| Compound | Space group | Case | Method | Remark | Result | experiment |
|---|---|---|---|---|---|---|
| YRu2Zn3 | P6/mmm | - | HSE06 | - | bulk modulus 132 GPa | - |
| Co₅Ir | P-62m, #189 | +2.4% [1-100]/[0001] shear strain | r2SCAN | - | density of states within about 0.2 eV of the Fermi level 0.756 states/eV per atom; spin polarisation near the Fermi level -65.24 %; largest spin moment on one atom 1.934 μB; energy relative to the unstrained cell 2.134 meV/atom; shear stress 2.414 GPa | - |
| Si₃NbHf₂N₆ | P3m1, #156 | - | HSE06 | - | density of states within about 0.4 eV of the Fermi level 0.174 states/eV per atom | - |
| Cr₂PdTe₄ | C2/m, #12 | fixed PdTi₂Te₄ cell | rMS-RPBEl | - | density of states within about 0.2 eV of the Fermi level 0.448 states/eV per atom; spin polarisation near the Fermi level 10.93 %; largest spin moment on one atom 3.061 μB | - |
| Mg2YAsO6 | R3 | R3 order with 54% unlike pairs | DD-RSH-CAM | - | calculated band gap 7.34 eV | - |
| V₅Se₂ | I4/mmm, #139 | - | r2SCAN | - | calculated band gap 0.00 eV | - |
| Zn₂MgCl₆ | C2/m, #12 | (001)-plane biaxial strain: -0.75% | r²SCAN+rVV10 | doubtful | hole mass (harmonic mean over directions) 1.143 m_e | - |
| Ni₃Pd₂PtCo₄ | P4mm, #99 | under 15 GPa | PBEsol | - | change in volume -5.547 % | - |
| orthorhombic CuSrO₂ | - | -3.6% uniaxial strain parallel to [001] | HSE06 | - | density of states within about 0.2 eV of the Fermi level 0.107 states/eV per atom | - |
| CaCsSbCl₆ | P312, #149 | - | PBEsol | - | volume 35.5 Å³/atom | - |
| CrSr₂SbO₆ | C2/m, #12 | UUD spin structure | HSE06 | - | largest spin moment on one atom 2.818 μB; energy relative to the parallel start 0.949 meV per Cr atom | CrSr2SbO6 (P-1): ordered moment = 2.368 μB (for Cr, 2 K, neutron powder diffraction) |
| Ta4CoFe3 | P4/mmm | - | r²SCAN+rVV10 | - | magnetic moment 0.58 μB/atom | - |
| Ba₂GeSe₄ | P2₁/m, #11 | (100)-plane biaxial strain: +1% | r2SCAN | - | electron effective mass 0.43 m_e | - |
| anti-K2NiF4-type Bi₂Ca₄O | - | (100) in-plane biaxial strain of +4.5%, no out-of-plane cell relaxation | HSE06 | - | mean distance to the nearest neighbour 2.801 Å; shortest distance from Ca to its first shell of neighbours 2.372 Å; longest distance from Ca to its first shell of neighbours 2.816 Å | - |
| K2HgSe2 | C2/m | - | HSE06 | - | calculated band gap 2.49 eV | - |
| Li₂SiSe₃ | Cc, #9 | - | PET-OMat-S+D3(BJ) (machine-learned potential) | - | formation energy -0.88 eV/atom | - |
| MgBa₂Se₂F₂ | P-4m2, #115 | - | GLLB-SC | doubtful | hole mass (harmonic mean over directions) 1.299 m_e | - |
| In₂PdRh | P4/mmm, #123 | P4/mmm configuration, 33% heteroatomic pairs | rVV10 | doubtful | density of states within about 0.4 eV of the Fermi level 0.496 states/eV per atom; energy relative to the Fm-3m order -17.24 meV/atom | - |
| HfSnPtTe6 | P3m1 | at 4.5 GPa | r²SCAN+D3(BJ) | - | calculated band gap 0.00 eV | - |
| BePb₄S₄Te | I4/m, #87 | - | r2SCAN | - | electron effective mass 0.26 m_e | - |
| IrCoRu₆ | Pm-3, #200 | - | MACE-MPA-0 (machine-learned potential) | - | lowest optical phonon at the zone centre (negative if imaginary) -94.96 cm⁻¹ | - |
| Ni₂PtCoSi₄ | I4mm, #107 | (001)-plane biaxial strain: +1.2% | HSE06 | - | density of states within about 0.2 eV of the Fermi level 0.194 states/eV per atom; energy relative to the unstrained cell 2.969 meV/atom; mean in-plane stress, positive in tension 3.582 GPa | - |
| ZnTe | P4/nmm, #129 | - | r²SCAN+rVV10 | - | volume 27.6 Å³/atom | ZnTe (F-43m): volume = 28.22 Å³/atom (diffraction) |
| TlC4O2F2 | P-1 | +0.75% uniaxial strain along [010] | HSE06 | doubtful: it relaxed to a cell whose proportions differ from the given one's by over 8% | calculated band gap 4.46 eV | - |
| Cd₃Mg₃Se₄Te₂ | P3m1, #156 | - | r2SCAN | without LO-TO splitting | highest zone-center phonon 319 cm-1 | - |
| In₆AuNiCoPd | Pm, #6 | - | LDA | - | density of states within about 0.2 eV of the Fermi level 0.368 states/eV per atom | - |
| AgLiRb₂Br₂Cl₂ | Pmm2, #25 | - | PBEsol | without LO-TO splitting | highest zone-center phonon 306 cm-1 | - |
| Sn₂NbTaZrHf | Ama2, #40 | - | BLYP | doubtful: it includes the strain energy of another functional's geometry | formation energy -0.13 eV/atom | - |
| BiAlPt₂ZrHf | I-4, #82 | -2% uniaxial strain parallel to [001] | PET-OMAD-S+D3(BJ) (machine-learned potential) | - | energy relative to the unstrained cell 4.182 meV/atom; uniaxial stress, positive in tension -3.311 GPa | - |
| FePt2Ni | P4/mmm | +6.75% shear strain between [110] and [001] | HSE06 | doubtful: the cells may be in different spin or electronic states, so their differences needn't come from the stated change | density of states within about 0.2 eV of the Fermi level 0.329 states/eV per atom; spin polarisation near the Fermi level -33.55 %; largest spin moment on one atom 3.711 μB | - |
| CsK2TlCl4 | P2/m | +1% biaxial strain in the (010) plane | PBEsol | - | calculated band gap 3.98 eV | - |
| GaLuO₃ | P6₃/mmc, #194 | - | r2SCAN | - | formation energy -3.00 eV/atom | - |